Calculated properties

PBE predicts that ordered AlAs0.5Sb0.5 (space group P-4m2, No. 115) has a bulk modulus of 58 GPa.

r2SCAN gives SnGe4Si (space group P3m1, No. 156) a bulk modulus of 67 GPa.

r2SCAN gives Rh a bulk modulus of 283 GPa. In the lab, it shows a bulk modulus of 270.4 GPa (298 K, isothermal).

PET-MAD-S 1.6 (machine-learned potential) predicts that TaN (space group P-62m) has a bulk modulus of 277 GPa. In the lab, TaN (P-62m) shows a bulk modulus of 288 GPa (powder, synchrotron X-ray diffraction in a diamond anvil cell).